Simulation summary

ZnSiO3 [R3c] | r²SCAN+D3(BJ)-ATM | static dielectric constant 25
Li2InBS4 [I-4] | DFT (r2SCAN) | mean electron effective mass 0.44 m_e
Sc4SiSe3 [I4/mmm], -1% uniaxial strain along [100] | DFT (r2SCAN) | theoretical band gap 0.0 eV
LaSnSbSe6 [P312] | hybrid DFT (HSE06) | formation energy -0.6 eV/atom
beryllium zinc telluride BeZn₃Te₄ [P-4m2], -1.2% biaxial strain in the (100) plane | DFT (r2SCAN) | theoretical smallest direct gap 2.178 eV
intermetallic TiNbWCu [Pmmm] | MACE-MPA-0 (machine-learned potential) | shear modulus (Hill average) 63.75 GPa | Young's modulus (Hill average) 170.6 GPa | Poisson's ratio (Hill average) 0.338 | longitudinal speed of sound in a polycrystal 5.004 km/s | transverse speed of sound in a polycrystal 2.475 km/s | elastic Debye temperature 331.9 K
Zr2W3N5 [P-6m2] | hybrid DFT (HSE06) | theoretical band gap 0.0 eV
RbMoTeO₆ [P312], +0.5% uniaxial strain along [0001] | OFR2 | density of states within about 0.2 eV of the Fermi level 0.197 states/eV per atom
intermetallic HfZn₃Ga₃ [R-3m] | DFT-PBEsol | bulk modulus 89 GPa
Mg₄Si₃GeN₈ [P1], +2.4% uniaxial strain along [010] | PET-OMAD-S+D3(BJ) (machine-learned potential) | energy relative to the unstrained cell 4.195 meV/atom | uniaxial stress, positive in tension 5.293 GPa
B₆O (hexaboron monoxide) [R-3m], at 6 GPa | PET-MAD-S 1.6 (machine-learned potential) | mean lattice thermal conductivity at 300 K 157.9 W/(m K) | lattice thermal conductivity across the c axis at 300 K 172.8 W/(m K) | lattice thermal conductivity along the c axis at 300 K 128.1 W/(m K) | mean lattice thermal conductivity at 300 K with a single isotope of each element 181.3 W/(m K)
strontium niobium oxide Sr₂NbO₄ [I4/mmm] | HSEsol | density of states within about 0.2 eV of the Fermi level 0.271 states/eV per atom
GaSeF [C2/m] | HSE06+D3(BJ) | lowest optical phonon at the zone centre (negative if imaginary) 53.85 cm⁻¹
intermetallic VRu₂ [Immm], +1.6% biaxial strain in the (100) plane | DFT (r2SCAN) | lowest optical phonon at the zone centre (negative if imaginary) 70.59 cm⁻¹
intermetallic ScCu₅ [F-43m] | DFT-PBEsol | volume 13 Å³/atom
ErPdSn [P-62m] | MS1 | net magnetic moment 1.0 μB/atom
NaHTe [C2] | PET-OMAD-S (machine-learned potential) | volume 30 Å³/atom
Sn₂Ge₃S₂Se₃ [R3m], at 1 GPa | DFT (r2SCAN) | lattice constant a 3.949 Å | lattice constant c 52.56 Å | density 5.308 g/cm³ | mean distance to the nearest neighbour 2.667 Å | shortest distance from S to its first shell of neighbours 2.570 Å | longest distance from S to its first shell of neighbours 3.010 Å
magnesium zinc mercury oxide MgZn₃Hg₂O₆ [Pm] | r²SCAN+D3(BJ)-ATM | formation energy -1.4 eV/atom
MgGa₂GeN₄ [Pm] | DFT (r2SCAN) | density 5.233 g/cm³ | mean distance to the nearest neighbour 1.895 Å | lattice constant a 5.169 Å | lattice constant b 3.176 Å | lattice constant c 5.652 Å | β of the conventional cell 90.07 °
AgZn2 [P-3m1], on the lattice of PtZn2 | DFT (r2SCAN) (remark: without LO-TO splitting) | highest zone-center phonon frequency 222 cm-1
magnesium hafnium titanium oxide Mg₂HfTiO₆ [R3], +1.5% uniaxial strain along [0001] | DFT (r2SCAN) | mean transverse strain -0.338 %
Pb₃CdTe₃S [Pmmm] | DFT (r2SCAN) (remark: doubtful: the cell and its end members may not have kept one structure) | energy of mixing from Pb3CdS4 and Pb3CdTe4 in the Pmmm structure 21.23 meV/atom
intermetallic Mg₂ZrIn [P4/mmm] | DFT (LDA) | theoretical band gap 0.0 eV
magnesium cadmium selenide MgCd₃Se₄ [P-43m], on the lattice of MgCd3S4 | hybrid DFT (HSE06) | theoretical band gap 2.5 eV
Rb₂SeI₄ [I4/mmm] | DFT (r2SCAN) (remark: without LO-TO splitting) | highest zone-center phonon frequency 140 cm-1
intermetallic PtTiCuAl₃ [Pmm2] | DFT (r2SCAN) | phonon-limited resistivity at 300 K 26 μΩ cm
intermetallic Pd₃Ga [Pm-3m] | DFT (LDA) (remark: without LO-TO splitting) | highest zone-center phonon frequency 236 cm-1
ZrS₂ (zirconium(IV) sulfide) [R-3m] | optB88-vdW (remark: without LO-TO splitting) | highest zone-center phonon frequency 321 cm-1; vs experimental value: ZrS2 (1T trigonal, P-3m1): highest zone-centre phonon 334 cm⁻¹ (300 K, micro-Raman spectroscopy)
intermetallic NbPt [P2/m], on the lattice of NbCu | hybrid DFT (HSE06) (remark: without LO-TO splitting) | highest zone-center phonon frequency 259 cm-1
sodium rubidium bismuth sulfide NaRbBi₂S₄ [C2] | PET-OMAD-S (machine-learned potential) | lowest optical phonon at the zone centre (negative if imaginary) 46.66 cm⁻¹
Y2Au2SO3 [Pm] | SevenNet-0 (machine-learned potential) (remark: doubtful: it relaxed to a cell whose proportions differ from the given one's by over 8%) | highest zone-centre vibration of the computed cell 550.8 cm⁻¹ | energy of mixing from YAuO2 and YAuS2 in the R-3m structure 98.00 meV/atom